Calculated properties

Within r2SCAN, BaInGa3 (I4mm) is found to have a bulk modulus K of 49 GPa. Within r2SCAN, Ba2ZnGa4Al3 (P-4m2) is found to have a bulk modulus K of 54 GPa. Within r²SCAN+rVV10, La2SbAs (R-3m) is found to have a bulk modulus K of 64 GPa. GaCr3HfSe8 (R3m) was studied in r2SCAN, where its bulk modulus K equals 56 GPa. Within r²SCAN+rVV10, CaLa4Te5 (I4/mmm) is found to have a bulk modulus K of 57 GPa. Within r²SCAN+rVV10, BaTeSe3 (Pnma) is found to have a bulk modulus K of 29 GPa. Within r2SCAN, HgCd2 (I4/mmm) is found to have a bulk modulus K of 49 GPa. Within r2SCAN, SrCa4Mg (P4/mmm) is found to have a bulk modulus K of 18 GPa. Within r²SCAN+rVV10, Ca3Ag2Sn2P4 (P-3m1) is found to have a bulk modulus K of 50 GPa. Within r2SCAN, CaMnOSe (Cmc21) is found to have a bulk modulus K of 65 GPa. Sr3In4Bi4 (Immm) was studied in r²SCAN+rVV10, where its bulk modulus K equals 37 GPa. CoSbAsO6 (P-31c) was studied in r²SCAN+U, where its bulk modulus K equals 155 GPa. Sn4SbTeSe2 (P2/m) was studied in r²SCAN+rVV10, where its bulk modulus K equals 54 GPa. LaTeF (P63/mmc) was studied in r2SCAN, where its bulk modulus K equals 73 GPa. Cu3VSeS3 (R3m) was studied in r2SCAN, where its bulk modulus K equals 45 GPa. Ti4CSb2N (P-3m1) was studied in r2SCAN, where its bulk modulus K equals 153 GPa. Within r2SCAN, Heusler LiIrGa2 is found to have a bulk modulus K of 142 GPa. Within r2SCAN, Fe4Ir2GaGe (P-4m2) is found to have a bulk modulus K of 201 GPa. Within r2SCAN, V2Mo (C2/m) is found to have a bulk modulus K of 218 GPa. LaSc5Sb6 (C2/m) was studied in r²SCAN+rVV10, where its bulk modulus K equals 68 GPa. Within r²SCAN+rVV10, C5H9N2O8Yb (C2221) is found to have a bulk modulus K of 47 GPa. ErTaO4 (C2/c) was studied in r2SCAN, where its bulk modulus K equals 173 GPa. MgMoRh6 (P4/mmm) was studied in r2SCAN, where its bulk modulus K equals 237 GPa. Within r2SCAN, NiCu2 (P-3m1) is found to have a bulk modulus K of 184 GPa. Within r2SCAN, ZrTiGe (P-62m) is found to have a bulk modulus K of 138 GPa. Within r²SCAN+U, double perovskite Ba2NiOsO6 is found to have a bulk modulus K of 146 GPa. Within r2SCAN, Rh3Zn5 (Cmmm) is found to have a bulk modulus K of 168 GPa. Gd5V2O12 (C2) was studied in r²SCAN+U, where its bulk modulus K equals 154 GPa. RbEuIrH6 (F-43m) was studied in r2SCAN, where its bulk modulus K equals 36 GPa. Within r2SCAN, ErAuIn (P-62m) is found to have a bulk modulus K of 97 GPa. Within r2SCAN, ZnBeSe2 (Pna21) is found to have a bulk modulus K of 72 GPa. anatase titanium dioxide (I41/amd) was studied in r2SCAN, where its bulk modulus K equals 199 GPa. Experiment gives it a bulk modulus of 178 GPa (powder, high-pressure X-ray diffraction).